Compound & Symmetry & System & lab value & Method & Result \\
\hline
rhombohedral HoRbS$_{2}$ & No. 166 & - & volume = 26.87 Å³/atom (293 K, diffraction) & r2SCAN+rVV10 & mean atomic volume 27 Å³/atom \\
CaNiN & P42/mmc & - & volume = 14.98 Å³/atom (diffraction) & r2SCAN meta-GGA & mean atomic volume 15 Å³/atom \\
hexagonal EuOHCl & No. 186 & - & - & r2SCAN+rVV10 & calculated band-gap energy 0.6 eV \\
monoclinic double perovskite MnSr$_{2}$TeO$_{6}$ & - & - & - & r2SCAN+U & mass per unit volume 5.78 g/cc; decomposition energy ΔE$_{d}$ (compound minus competing phases) -42 meV per atom \\
BiI3 & P-31m & - & BiI3 (R-3): optical gap = 1.68 eV (UV-Vis) & HSE06 hybrid DFT & calculated band-gap energy 2.9 eV \\
orthorhombic Pb$_{3}$Cd$_{3}$La$_{2}$ & No. 47 & - & - & DFT (PBE) & mean atomic volume 29 Å³/atom \\
hexagonal KCN & No. 186 & - & - & r2SCAN meta-GGA & calculated band-gap energy 6.0 eV \\
tetragonal Fe$_{4}$YSb$_{2}$ & No. 136 & - & - & r2SCAN meta-GGA & site magnetic moment (max.) 2.78 μ_B; spontaneous magnetization 0.99 T; absolute value of the spin polarization at E$_{F}$ 64 %; energetic preference for ferromagnetism over the lowest-lying alternative ordering 15.6 meV per magnetic atom \\
monoclinic OsPb$_{2}$CaO$_{6}$ & No. 14 & - & - & r2SCAN+rVV10 & mean atomic volume 14 Å³/atom \\
LiPd2Tl & Fm-3m & - & - & DFT (PBE) & mass per unit volume 10.52 g/cc; decomposition energy ΔE$_{d}$ (compound minus competing phases) 31 meV per atom; cohesive energy per atom 3.12 eV atom⁻¹; density of states at the Fermi energy 0.44 per eV per atom \\
trigonal MoTl$_{2}$O$_{4}$ & - & - & - & r2SCAN meta-GGA & net magnetic moment μ 0.0 μB/atom \\
rhombohedral Au$_{3}$BaKSb$_{2}$ & No. 166 & - & - & r2SCAN+rVV10 & net magnetic moment μ 0.0 μB/atom \\
monoclinic Th$_{2}$ScTe$_{7}$ & No. 11 & spin-restricted & - & r2SCAN+rVV10 & enthalpy of formation -1.2 eV atom⁻¹ \\
monoclinic Bi$_{2}$NiLa & No. 11 & - & - & r2SCAN meta-GGA & mean atomic volume 26 Å³/atom \\
TlBa2FeO5 & P4/mmm & - & - & r2SCAN+U & enthalpy of formation -2.0 eV atom⁻¹ \\
tetragonal Al$_{2}$Co$_{4}$MnSc & No. 141 & - & - & r2SCAN meta-GGA & net magnetic moment μ 0.0 μB/atom \\
tetragonal VBaHO$_{2}$ & No. 123 & - & - & r2SCAN+U+rVV10 & mean atomic volume 12 Å³/atom \\
CaMnNH & P4/nmm & - & - & r2SCAN+rVV10 & net magnetic moment μ 0.0 μB/atom \\
hexagonal BiPtEu & No. 186 & - & - & r2SCAN meta-GGA & shear modulus 21 GPa; Young's modulus (Y) 57 GPa \\
tetragonal Pt$_{2}$Fe$_{4}$Y & No. 136 & double counting: following, kelvin: 600 & - & PBEsol+DMFT at 600 K & magnetic-ion share of the DMFT DOS at the gap edge where that share is smaller (0 if gapless or if a wide band sets the gap) 0.0 % \\
tetragonal FeKO$_{2}$ & No. 122 & - & FeKO2 (Pbca): Néel temperature = 1000 K (roughly, by neutron diffraction, on a powder) & r2SCAN+U fit to orders, Monte Carlo & T_N from exchange constants fitted to spin-configuration energies 770 K \\
orthorhombic IrNiW & No. 44 & - & - & r2SCAN meta-GGA & calculated band-gap energy 0.0 eV \\
cubic CuBr & No. 218 & - & CuBr (sphalerite, F-43m): formation enthalpy = -104.6 kJ/mol & r2SCAN+D4 & enthalpy of formation -0.2 eV atom⁻¹ \\
tetragonal Zn$_{2}$Zr$_{3}$ & No. 136 & - & density = 6.62 g/cm³ (single crystal, X-ray density) & DFT (PBE) & mass per unit volume 6.83 g/cc; decomposition energy ΔE$_{d}$ (compound minus competing phases) 36 meV per atom; cohesive energy per atom 4.35 eV atom⁻¹; density of states at the Fermi energy 1.54 per eV per atom \\